First-principles data

HSE06 hybrid DFT gives Ba2IrNiO6 (space group Fm-3m, cubic) (under biaxial strain of +3% in the (001) plane, other dimensions fixed) a maximum site-projected spin moment of 1.797 μ_B.

r2SCAN meta-GGA predicts that VGaF6 (space group R-3, rhombohedral) (same cell size and shape as NiGaF6) has a maximum site-projected spin moment of 1.648 μ_B.

r2SCAN meta-GGA predicts that V4TiO8 (space group C2/m) (on the lattice of Al4TiO8) has a maximum site-projected spin moment of 1.659 μ_B.

PBEsol+U predicts that SrMoF6 (space group P312, trigonal) has a maximum site-projected spin moment of 1.281 μ_B.

WC predicts that MnZn3Te4 (space group P-42m, tetragonal) (+1.6% (110) biaxial strain) has a maximum site-projected spin moment of 4.114 μ_B.

r2SCAN-L predicts that Hf2V2CN3 (space group P4/mmm, tetragonal) (remark: doubtful) has a maximum site-projected spin moment of 1.400 μ_B.

LAK predicts that VGaFe2 (space group P4/mmm, tetragonal) (same cell size and shape as VGaRu2) (remark: doubtful) has a maximum site-projected spin moment of 2.790 μ_B.

HISS gives Ba2LaRuO6 (space group R-3, rhombohedral) (-0.75% (0001) biaxial strain) (remark: not the ground state) a maximum site-projected spin moment of 1.971 μ_B, an energy relative to the unstrained structure of 1.069 meV atom⁻¹ and a mean biaxial stress (tension positive) of -1.471 GPa. As measured, unstrained Ba2LaRuO6 (P-1) has an ordered moment of 1.96 μB (powder, for Ru, neutron diffraction).

PBEsol+U predicts that MnSiO3 (space group R-3) (+1.6% biaxial strain in the (0001) plane) has a maximum site-projected spin moment of 4.609 μ_B.

HSE06 hybrid DFT gives Na2LiMoF6 (space group Fm-3m) a maximum site-projected spin moment of 1.947 μ_B.

r2SCAN meta-GGA gives NiRhF6 (space group R-3, rhombohedral) (+2.4% (0001) biaxial strain) a maximum site-projected spin moment of 1.803 μ_B, an energy relative to the unstrained structure of 2.108 meV atom⁻¹ and a mean biaxial stress (tension positive) of 1.151 GPa.

HSE06 hybrid DFT gives FeO (space group Cmc21) (on the lattice of CoO) a maximum site-projected spin moment of 3.548 μ_B. Experimentally, FeO (Fm-3m) has an ordered moment of 4.03 μB (for Fe, for the composition Fe₀.₉₉O, at 8 K, by neutron diffraction, on a powder).